SCAN predicts that C11b NbSi2 [#139] has a theoretical E_gap of 0.00 eV. Experiment gives NbSi2 (phase not stated) a band gap of 0 eV (metallic, no gap).
DFT (PBE) predicts that CaCN2 [#166] ((0001)-plane biaxial strain: +1%) has a theoretical E_gap of 3.51 eV.
AM05 gives SnGe2Se3 [P-3m1] (+3% biaxial strain in the (0001) plane, other dimensions held) a theoretical E_gap of 0.00 eV.
HSE06@PBE gives ordered Mg0.5Zn0.5Cl2 [#115] (uniaxial [110] strain of +2%, laterally clamped) a theoretical E_gap of 5.58 eV.
GLLB-SC gives ordered Hg0.5Zn0.5S [#186] a theoretical E_gap of 1.25 eV.
PBE+D3(BJ) predicts that CuIn2 [#139] has a theoretical E_gap of 0.00 eV.
HSE06@PBE predicts that wurtzite SiC (uniaxial [1-100] strain of +2.4%, laterally clamped) has a theoretical E_gap of 3.22 eV. As measured, unstrained SiC (2H, P63mc) has a band gap of 3.3 eV (298 K, indirect, approximate).
HSEsol gives HfGeO4 [#14] a theoretical E_gap of 4.00 eV.
HSE03 predicts that FeBr3 [#148] ((0001)-plane biaxial strain: +1.2%) has a theoretical E_gap of 1.97 eV.
rSCAN predicts that SnCd7S2Se6 [P4mm] has a theoretical E_gap of 0.00 eV.
HSE06@PBE gives zinc-blende ZnTe ((001)-plane biaxial strain: -1.5%) a theoretical E_gap of 1.94 eV. As measured, unstrained ZnTe (F-43m) has a band gap of 2.26 eV.
DFT (PBEsol) predicts that CrAl3 [#221] (constrained to the CrIr3 lattice) has a theoretical E_gap of 0.00 eV.
HSE06@PBE gives SnTeO4 [#65] a theoretical E_gap of 1.46 eV.
rVV10 gives ZrMo3Te8 [#6] a theoretical E_gap of 0.00 eV.
DFT (PBEsol) gives ordered LiTa0.5Nb0.5O3 [#148] a theoretical E_gap of 2.83 eV.
PBE0@PBE gives rock-salt SrTe [Fm-3m] a theoretical E_gap of 3.22 eV. Experimentally, it has a smallest direct gap of 3.6 eV (optical spectroscopy).